{"formula": "Hf5Ta3V4", "sg": "I4mm", "xc": "MS0", "density of states within about 0.4 eV of the Fermi level [states/eV per atom]": 1.306, "energy of mixing from Ta2V and Hf2V in the P4/nmm structure [meV/atom]": 63.95}
{"formula": "La2S3", "sg": "C2/m", "xc": "r2SCAN meta-GGA", "theoretical band gap [eV]": 2.49, "experiment": "La2S3 (phase not stated): band gap = 2.8 eV"}
{"formula": "orthorhombic MgSe", "sg": "#36", "xc": "GGA-PBEsol", "elastic Debye temperature [K]": 238.3}
{"formula": "orthorhombic Ba2Au3Ga", "sg": "#25", "xc": "GGA-PBEsol", "formation energy [eV/atom]": -0.65}
{"formula": "rhombohedral ordered Sc0.25In0.5Al0.25N", "sg": "#166", "xc": "GGA-PBEsol", "hole mass (harmonic mean over directions) [m_e]": 0.575, "shear modulus (Hill average) [GPa]": 117.0, "Young's modulus (Hill average) [GPa]": 294.7, "elastic constant C11 [GPa]": 382.4, "elastic constant C12 [GPa]": 131.8}
{"formula": "orthorhombic Ga2AlN2P", "sg": "#44", "case": "+2.4% biaxial strain in the (001) plane", "xc": "GGA-PBEsol", "lattice constant a [Å]": 3.466, "lattice constant b [Å]": 10.39, "lattice constant c [Å]": 4.653, "density [g/cm³]": 4.470, "mean distance to the nearest neighbour [Å]": 2.003, "shortest distance from P to its first shell of neighbours [Å]": 2.296}
{"formula": "trigonal Pb5SnS4Se2", "sg": "#164", "case": "+1.2% biaxial strain in the (11-20) plane", "xc": "LC-ωPBE", "theoretical band gap [eV]": 4.29}
{"formula": "orthorhombic MnZn5", "sg": "#65", "xc": "HSE06 hybrid DFT", "volume [Å³/atom]": 15.1}
{"formula": "monoclinic Sr2CP2ClBr", "sg": "#8", "xc": "DD-r²SCANH", "theoretical band gap [eV]": 2.88}
{"formula": "tetragonal LaCuOTe", "sg": "#129", "xc": "GGA-PBEsol", "theoretical band gap [eV]": 1.09, "experiment": "band gap = 2.3 eV (ZrCuSiAs type)"}
{"formula": "trigonal ordered LiSr0.5Ca0.5Bi", "sg": "#164", "xc": "r2SCAN meta-GGA", "formation energy [eV/atom]": -0.98}
{"formula": "Heusler TiCo2Al", "case": "+1% uniaxial strain along [110]", "xc": "DFT-LDA", "net magnetic moment [μB/atom]": 0.18, "experiment": "unstrained TiCo2Al (Fm-3m): saturation moment per atom = 0.1875 μB (5 K, SQUID magnetometry)"}